DFT results

SeZn by r2SCAN, at 300 K with vibrations => V/N 23 Å3/atom [expt.: volume 22.55 Å³/atom (diffraction)]
CsAg5Te3 in P42/mnm by vdW-DF3-opt2 => V/N 27 Å3/atom [expt.: volume 27.51 Å³/atom (diffraction)]
CeClO4W in Pc, #7 by r2SCAN+D4 => V/N 16 Å3/atom [expt.: volume 15.78 Å³/atom (298 K, diffraction)]
C15 Ir2Lu by PET-OMATPES (a learned potential that was trained on r2SCAN), at its own relaxed structure and not DFT's => V/N 17 Å3/atom [expt.: volume 17.18 Å³/atom (diffraction)]
tetragonal BaO3Ti by DFT (PBEsol) => V/N 13 Å3/atom [expt.: volume 12.86 Å³/atom (diffraction)]
D023 ZrAl3 in I4/mmm by r2SCAN+D3 => V/N 17 Å3/atom [expt.: volume 17.34 Å³/atom (diffraction)]
otavite (CCdO3) by vdW-DF-cx => V/N 11 Å3/atom [expt.: volume 11.39 Å³/atom (diffraction)]
rock salt AsTm by DFT-LDA => V/N 22 Å3/atom [expt.: volume 23.28 Å³/atom (diffraction)]
EuMnO3 in Pnma, #62 by optB88-vdW => V/N 11 Å3/atom [expt.: volume 11.67 Å³/atom (diffraction)]
C-type La2O3 by r2SCAN meta-GGA => V/N 19 Å3/atom [expt.: volume 18.62 Å³/atom (diffraction)]
Cr3Si in Pm-3n by HSE06 hybrid DFT => V/N 15 Å3/atom [expt.: volume 11.81 Å³/atom (diffraction)]
D022 Al3Nb by OFR2 => V/N 16 Å3/atom
cubic CaZrO3 in Pm-3m by SCAN => V/N 14 Å3/atom [expt.: volume 12.99 Å³/atom (diffraction)]
orthorhombic Sb2Se3 in Pnma, #62 by HSE06 hybrid DFT => V/N 29 Å3/atom [expt.: volume 27.09 Å³/atom (diffraction)]
pyrite-type NiSe2 by DFT-LDA => V/N 16 Å3/atom [expt.: volume 17.67 Å³/atom (diffraction)]
orthorhombic LaScO3 in Pnma by LAK => V/N 14 Å3/atom [expt.: volume 13.31 Å³/atom (diffraction)]
tetragonal GeO2 by r2SCAN+D3 => V/N 9 Å3/atom [expt.: volume 9.26 Å³/atom (diffraction)]
Ni3O8V2 in Cmce, #64 by DFT (PBE) => V/N 11 Å3/atom [expt.: volume 10.65 Å³/atom (diffraction)]
inyoite (CaB3O3(OH)5·4H2O) by HSEsol => V/N 8 Å3/atom
rhombohedral Br6Cs4Pb by AM05 => V/N 44 Å3/atom [expt.: volume 42.84 Å³/atom (diffraction)]
KB6 in Pm-3m by MS2 => V/N 11 Å3/atom
Ag2Mo2O7 in P-1 by HSE06 hybrid DFT (remark: it relaxed far from the starting structure) => V/N 14 Å3/atom [expt.: volume 13.36 Å³/atom (diffraction)]
half-Heusler HfNiSn by BEEF-vdW => V/N 19 Å3/atom [expt.: volume 18.76 Å³/atom (diffraction)]
Zr2Ga in I4/mcm by RPBE => V/N 21 Å3/atom [expt.: volume 20.39 Å³/atom (diffraction)]
CdCl2-type CoCl2 in R-3m by r2SCAN meta-GGA => V/N 22 Å3/atom [expt.: volume 21.09 Å³/atom (diffraction)]
AgO3Sb in Fd-3m, #227 by RPBE => V/N 15 Å3/atom [expt.: volume 13.44 Å³/atom (298 K, diffraction)]
cubic Rb2S by vdW-DF2 => V/N 41 Å3/atom [expt.: volume 37.31 Å³/atom (diffraction)]
AuSe in C2/m, #12 by revTPSS => V/N 23 Å3/atom [expt.: volume 23.02 Å³/atom (diffraction)]
spinel Cr2MgO4 by r2SCAN+rVV10 => V/N 10 Å3/atom [expt.: volume 10.32 Å³/atom (293 K, diffraction)]
hexagonal perovskite Ba5Nb4O15 by HSE06 hybrid DFT => V/N 14 Å3/atom [expt.: volume 14.28 Å³/atom (298 K, diffraction)]
CdCl2 in R-3m by SCAN => V/N 26 Å3/atom [expt.: volume 24.94 Å³/atom (diffraction)]
GeLi2Zn in F-43m, #216 by PBE+D3 => V/N 14 Å3/atom [expt.: volume 14.28 Å³/atom (diffraction)]